DFT results

[DFT-PBEsol] tetragonal CSi5 (space group #119), shear strain of +2.25% between the [100] and [001] directions: density of states within about 0.2 eV of the Fermi level = 0.067 states/eV per atom, energy relative to the unstrained cell = 2.213 meV/atom, shear stress = 1.932 GPa
[DFT-HSE06] VBr3, ultrathin sheet, isotropic in-plane strain of +1%: ionization energy = 7.25 eV
[SevenNet-0 (machine-learned potential)] tetragonal Al2CoTi (space group #139): energy of formation = -0.37 eV/atom
[DFT-PBEsol] hexagonal ScMg4Ca (space group #187): energy of formation = -0.02 eV/atom
[GLLB-SC] Ga3PAs2 (space group Pmm2), +3% biaxial strain in the (100) plane: calculated band gap = 0.80 eV
[DFT-r2SCAN] delta-WN: bulk modulus = 416 GPa; vs observed: bulk modulus = 342 GPa (powder, hydrostatic volume compression)
[r²SCAN+rVV10] rhombohedral Bi (space group #166), external pressure of 3 GPa: calculated band gap = 0.00 eV; vs observed: Bi (R-3m) at ambient pressure: smallest direct gap = 0.01 eV (semimetal, gap at L point, approximate)
[DFT-r2SCAN] monoclinic In2GeSiO7 (space group #8), ε_biax = -1.5% in the (100) plane: energy relative to the unstrained cell = 3.799 meV/atom, mean in-plane stress, positive in tension = -3.282 GPa
[PBE+D3(BJ)] trigonal Ga2Hg2SSe3 (space group #156): density of states within about 0.2 eV of the Fermi level = 0.426 states/eV per atom
[r²SCAN+rVV10] hexagonal FeS (space group #194): density of states within about 0.2 eV of the Fermi level = 0.777 states/eV per atom, mean Fermi velocity = 2.936 10⁵ m/s
[optB88-vdW] Hf8C3N3 (space group C2/m), +2% biaxial strain in the (001) plane, other dimensions held: density of states within about 0.4 eV of the Fermi level = 0.448 states/eV per atom
[rVV10] WMo3O12 (space group Pm), -1% uniaxial strain along [100]: energy relative to the unstrained cell = 0.659 meV/atom, uniaxial stress, positive in tension = -1.680 GPa